First-principles data

BaLaPt8B2 in P6/mmm, #191, neutral boron vacancy, 36-atom cell; r²SCAN; DOS within ~0.4 eV of EF 0.487 states/eV per atom
YCu4Zn2 in I4/mmm, (101) surface, 7.8 Å film; vdW-DF3-opt1; work function Φ 4.8 eV
Cs2CaCl2I2 in I4/mmm, #139; HSE03; theoretical minimum direct band gap 5.154 eV; mh* (harmonic average over directions) 1.307 m0
Sc4P2SeS in C2/c; r2SCAN+rVV10; DOS within ~0.4 eV of EF 0.364 states/eV per atom
Mg2RhCoSb2 in Ibam, #72; r²SCAN; length of lattice vector a 6.092 angstrom; unit cell dimension b 12.39 angstrom; unit cell dimension c 6.015 angstrom; mass per unit volume 6.641 g cm⁻³; ⟨dNN⟩ 2.655 angstrom; mean nearest-neighbour (NN) distance of rhodium for a coordination number of 12 2.823 angstrom
(001) ScSe2 surface in C2/m, #12, 20.9 Å film; TASK; theoretical band gap Eg 1.2 eV
(111) antifluorite Mg2C surface, 15.7 Å film; SCAN (remark: doubtful: it includes the strain energy of another functional's geometry); E_surf 1.0 J/m²
SeO3 in R-3c, #167; HSE06; theoretical band gap Eg 2.2 eV
Pb4CdSe2Te3 in Cm, #8; PBEsol; atomic volume 30 A^3/atom
Pt3AuPd2Cu6 in I4mm, #107; r²SCAN; formation energy from the elements -0.1 eV/atom
(001) Pd2AsSe surface in P21/c, #14, 11.4 Å film; r2SCAN+rVV10; work function Φ 5.1 eV
(101) CaWO4 surface in I41/a, #88, 14.2 Å film; HSE06; IP 7.2 eV
HfMoN in P4/nmm, #129; MACE-MPA-0 (machine-learned potential); atomic volume 13 A^3/atom
CsTlO2 in R-3m, #166, neutral antisite thallium on the cesium sublattice, 28-atom cell; HSE06; theoretical widest DOS gap near the Fermi level EF 1.954 eV; theoretical energy separation between the highest filled and lowest empty states 1.954 eV
RbH in Pm-3m, neutral Rb vacancy, 32-atom cell; r²SCAN; mean radial displacement of the defect's first coordination shell (positive outward) 0.146 angstrom; maximum host-atom displacement 0.305 angstrom
GaAl2BN4 in I-4, #82; PET-MAD-S 1.6+D3(BJ) (machine-learned potential); lowest optical-branch frequency at the BZ center (negative for an imaginary mode) 291.6 1/cm
SrSnSeTe in Pmm2, #25, neutral antisite tin on the strontium sublattice, 32-atom cell; r²SCAN; mean radial displacement of the defect's first coordination shell (positive outward) -0.055 angstrom; maximum host-atom displacement 0.066 angstrom
Mg3Pd4Sb in R-3m, #166, gallium on the antimony site, 1 in 4; HSE06; substitution energy -0.1 eV
In5Al2Sb7 in Cm, #8, gallium on the aluminum site (site 1 of 2), 1 in 6; vdW-DF3-opt1 (remark: doubtful: it includes the strain energy of another functional's geometry); substitution energy 0.2 eV
(010) MgCdZn3Te5 surface in Cm, #8, 4.4 Å film; PBEsol; electron affinity (EA) 3.1 eV
Ba4Fe3PbO12 in Im-3m, #229, strontium on the barium site, 1 in 8; PBEsol; DOS within ~0.4 eV of EF 0.260 states/eV per atom; M_tot per cell 23.09 μB; largest atomic spin magnetic moment 2.914 μB
LuRhSn in P-62m; PBEsol; DOS within ~0.2 eV of EF 0.585 states/eV per atom
(10-11) Ba2Au3 surface in R-3m, #166, 12.2 Å film; r²SCAN; theoretical band gap Eg 0.0 eV
(100) RuAl2 surface in Fddd, #70, 10.6 Å film; SCAN; work function Φ 4.7 eV
W3MoCr2 in P4/mmm, (110) surface, 8.6 Å film; r²SCAN; work function Φ 4.8 eV
(100) ScMnSi surface in P4/nmm, #129, 9.4 Å film; PBEsol; E_surf 2.1 J/m²
(11-20) CsInBiH surface in P3m1, #156, 7.1 Å film; PBEsol; electron affinity (EA) 2.7 eV
Ni2V2O7 in C2/c; HSEsol (remark: not the ground state); atomic volume 13 A^3/atom [measured: Ni2V2O7 (P21/c): volume = 11.33 Å³/atom (diffraction)]
BaHAt in P4/nmm, #129; PBEsol; electron effective mass 0.46 m0
W2MoN3 in P-6m2, #187, boron on the nitrogen site (next to 6 W), 1 in 12; PBEsol; length of lattice vector a 2.861 angstrom; unit cell dimension c 8.543 angstrom; average of the 6 shortest interatomic distances from the doping site 2.191 angstrom; relative change in volume per atom 0.593 %
CaP2 in P21/m, #11; MACE-MPA-0 (machine-learned potential); atomic volume 21 A^3/atom
(11-20) InAl3As3Sb surface in R3m, #160, 8.4 Å film; HSE06; electron affinity (EA) 3.9 eV